Computed values

* Mn2SiO4 [Fd-3m]: r2SCAN+U cell volume per atom 10.5 Å³/atom [experiment: Mn2SiO4 (Pnma): volume 11.62 Å³/atom (diffraction)]
* YPt4Zn8 [I4/mmm]: GGA-PBE cell volume per atom 16.3 Å³/atom
* rhombohedral CoReF6 [R-3]: r2SCAN+U cell volume per atom 13.0 Å³/atom
* orthorhombic potassium orthovanadate [Pnma], non-spin-polarized: r2SCAN+U cell volume per atom 17.4 Å³/atom [experiment: K3VO4 (I-42m): volume 17.82 Å³/atom (diffraction)]
* olivine-type calcium thiosilicate: r2SCANh cell volume per atom 24.7 Å³/atom
* tetragonal SCl4F2 [I-4]: r2SCAN+D4 cell volume per atom 23.9 Å³/atom
* cubic Fe2NiAl [F-43m]: r²SCAN cell volume per atom 11.6 Å³/atom
* tetragonal Na4WO5 [I4]: r²SCAN cell volume per atom 12.3 Å³/atom
* orthorhombic NaAlVO4 [Cmc21]: r2SCAN+U cell volume per atom 9.4 Å³/atom
* monoclinic vanadium dioxide [P21/c]: r²SCAN cell volume per atom 9.7 Å³/atom [experiment: VO2 (C2/m): volume 11.42 Å³/atom (diffraction)]
* tetragonal BeCoSiO4 [I-4]: r2SCAN+U cell volume per atom 10.3 Å³/atom
* cubic MnFe2Au [Fm-3m]: r²SCAN cell volume per atom 14.3 Å³/atom